orthorhombic K2MgTiSe4 [Fddd] by PBE → ρ_calc 2.95 g cm⁻³, cohesive energy 3.59 eV atom⁻¹
rhombohedral MnPdF6 [R-3] by r2SCAN → ρ_calc 4.70 g cm⁻³, cohesive energy 3.79 eV atom⁻¹
hexagonal Li3SbSe3 [P63] by PBE → bulk modulus B 15 GPa
Sc2PdIn [Fm-3m] by PBE → cell volume per atom 20.5 A^3/atom
LiTi2O4 spinel by r2SCAN → formation energy -3.12 eV atom⁻¹
TiVF6 [P-1] by r2SCAN+U → cell volume per atom 13.6 A^3/atom
tetragonal CsBa2Nb3O10 [P4/mmm] by r2SCAN → cell volume per atom 15.6 A^3/atom; vs experiment: volume 15.40 Å³/atom (diffraction)
SrAu [Pm-3m] by PBE → ρ_calc 8.32 g cm⁻³, E_hull (compound itself excluded from the hull) 56 meV/atom, cohesive energy 3.06 eV atom⁻¹, electronic density of states at the Fermi level N(EF) 0.74 per eV per atom
orthorhombic LiNbO3 (lithium metaniobate) [Ima2] by r2SCAN → formation energy -2.66 eV atom⁻¹; vs experiment: LiNbO3 (rhombohedral, R3c): formation enthalpy -1342 kJ/mol (powder, 298 K, oxide melt solution calorimetry with thermochemical cycle)
tetragonal TlInS2 (thallium indium sulfide) [I-4m2] by r2SCAN → E_hull (compound itself excluded from the hull) 32 meV/atom
cubic MnCo2Ni [Fm-3m] by r2SCAN → formation energy 0.02 eV atom⁻¹
cubic RhSbSe [P213] by HSE06 → theoretical minimum vertical gap between the valence and conduction bands 1.53 eV